{"formula": "In2AlGaS4", "sg": "No. 8", "xc": "PBEsol", "atomic volume [Å3/atom]": 23.1}
{"formula": "Ge2SSe2Te", "sg": "P3m1", "xc": "r2SCAN+rVV10", "atomic volume [Å3/atom]": 23.3}
{"formula": "BaLuO6Br", "sg": "No. 149", "xc": "PBEsol", "atomic volume [Å3/atom]": 15.5}
{"formula": "Ba2MnTeO6", "sg": "No. 225", "case": "-0.75% biaxial strain in the (001) plane", "xc": "r2SCAN", "remark": "not the ground state", "atomic volume [Å3/atom]": 13.8, "measured": "unstrained Ba2MnTeO6 (Fm-3m): volume 13.84 Å³/atom (100 K, diffraction)"}
{"formula": "In5AlP4Bi2", "sg": "No. 156", "xc": "PET-OMat-S (machine-learned potential)", "atomic volume [Å3/atom]": 29.2}
{"formula": "GaSnO2", "sg": "R-3m", "xc": "LDA", "atomic volume [Å3/atom]": 13.0}
{"formula": "Sn5S2Se3", "sg": "No. 166", "xc": "PBEsol", "atomic volume [Å3/atom]": 25.2}
{"formula": "Ti5Mo", "sg": "No. 65", "xc": "HSE06", "atomic volume [Å3/atom]": 16.8}
{"formula": "LiCuS", "sg": "No. 63", "xc": "r2SCAN+D3(BJ)", "atomic volume [Å3/atom]": 14.2}
{"formula": "HfZrO4", "sg": "P-4m2", "case": "at 10 GPa", "xc": "r2SCAN", "atomic volume [Å3/atom]": 10.6}
{"formula": "delta-Ga2O3", "case": "at 6 GPa", "xc": "r2SCAN+D3(BJ)", "atomic volume [Å3/atom]": 9.6, "measured": "Ga2O3 (C2/m) at ambient pressure: volume 10.44 Å³/atom (273 K, diffraction)"}
{"formula": "BaRaCaTeO6", "sg": "F-43m", "xc": "PBEsol+D3(BJ)", "atomic volume [Å3/atom]": 14.6}